Computed values

Pt₄ZrS₅Se₅ (Cm), Bi_Se (site 2 of 5), dopant: Bi, 10%
functional: r2SCAN+D3(BJ)
a-axis length: 31.15 Å
b: 3.678 Å
unit-cell parameter c: 5.448 Å
average of the 3 shortest interatomic distances from the doping site: 2.739 Å
relative change in volume per atom: -1.379 %

SnPdRhHf (F-43m)
functional: r²SCAN
mean atomic volume: 17.2 Å^3/atom

V4Co4Si3Ge (P-43m)
functional: PBEsol
density ρ: 6.350 g/cm³
average nearest-neighbor distance ⟨d_NN⟩: 2.322 Å
a-axis length: 5.383 Å
Si–neighbour distance averaged over the 4 closest atoms: 2.322 Å
Ge–neighbour distance averaged over the 4 closest atoms: 2.357 Å

Cu₈Ni₄Y (C2/m), neutral v_Cu (10-fold site), periodic cell with 26 atoms
functional: OFR2
electronic density of states near the Fermi level (within about 0.4 eV): 0.664 states/eV per atom

(11-20)-oriented Sc₂AsS surface (R-3m), thickness t = 9.3 Å
functional: r²SCAN
electronic density of states near the Fermi level (within about 0.2 eV): 0.479 states/eV per atom

W₃NbS₄Te₄ (Pm), Fe_W (next to 1 S), 1-in-6 replacement
functional: r²SCAN
electronic density of states near the Fermi level (within about 0.4 eV): 0.308 states/eV per atom
spin polarisation near the Fermi level: 18.87 %
net spin magnetization integrated over the cell: 1.543 Bohr magnetons
largest local spin magnetic moment μ_spin: 2.497 Bohr magnetons

(10-10)-oriented SrTe surface (P6₃/mmc), thickness t = 4.0 Å
functional: GW (G0W0 from r2SCAN)
calculated direct gap E_g,dir: 4.014 eV
measured: bulk SrTe (Fm-3m): smallest direct gap 3.6 eV (optical spectroscopy)

(10-10)-oriented AcOH surface (R-3m), thickness t = 7.2 Å
functional: PBEsol
E_surf: 1.04 J/m^2

(110)-oriented GaIrGe₂ surface (Cmcm), thickness t = 3.6 Å
functional: HSEsol
electron work function: 4.44 eV

Mo₃TaSe₆Te₂ (Cm), neutral v_Se (site 3 of 6), periodic cell with 24 atoms
functional: rVV10
remark: doubtful: the average over energy may be far from the value at the Fermi level itself, and can even change the other way
electronic density of states near the Fermi level (within about 0.4 eV): 0.283 states/eV per atom

Ga2SeS (Imm2)
functional: rev-vdW-DF2
calculated direct gap E_g,dir: 1.061 eV

SnGe3Si12 (Cm), neutral Si interstitial, 48-atom cell
functional: optB86b-vdW
calculated electronic gap between occupied and empty levels: 0.000 eV

Ni₅Pt₂Co₂ (C2/m)
functional: PET-OMat-S (machine-learned potential)
mean atomic volume: 12.0 Å^3/atom

La5Ir2Zn5 (C2/m), (100) surface, 17.2 Å film
functional: PBEsol
calculated electronic band gap: 0.00 eV

Ca₃BPO₃ (P6₃/mmc), As_P, 1-in-6 replacement
functional: HSE06
calculated largest energy gap near the Fermi level: 3.247 eV
calculated electronic gap between occupied and empty levels: 3.247 eV

Sc₃MgS (Pm-3m)
functional: PET-OMAD-S (machine-learned potential)
bulk elastic modulus: 68 GPa

Y₂O₂BrI (P4mm)
functional: LDA (VWN)
effective mass of electrons: 0.48 m_e

Ta₂S₃ (P6₃22), Sb_Ta (site 1 of 3), 1-in-24 replacement
functional: r2SCAN+SOC
remark: doubtful: it includes the strain energy of another functional's geometry
substitution energy E_sub: 4.37 eV

TaPd2 (Immm), Si substituting for Pd, 1 in 18
functional: SevenNet-l3i5 (machine-learned potential)
substitution energy E_sub: 0.05 eV

B2 PdMn (Pm-3m)
functional: r²SCAN
a-axis length: 3.108 Å
measured: a = 3.16 Å (β, CsCl type, approximate)

Ti₂Hf₄SiGe₃ (Cm)
functional: MACE-MPA-0 (machine-learned potential)
speed of sound (shear waves, polycrystal): 2.631 km/s
Debye temperature from elastic constants: 333.6 K

Sn₄Pd₂Ir, (10-11) thin film, slab thickness of about 11 Å, indexed in the ordered cell, Sn atoms nearest the surface replaced with Ge
functional: LDA
electron work function: 4.75 eV

GaAg₂S₃ (Cc)
functional: HSE06
electronic density of states near the Fermi level (within about 0.4 eV): 0.425 states/eV per atom

AuPd₄Ba₂Sb₃ (P-4m2), neutral v_Sb (5-fold site), 30 atoms per supercell, pure elements as reference
functional: HSE06
remark: doubtful: it includes the strain energy of another functional's geometry
formation enthalpy: 2.19 eV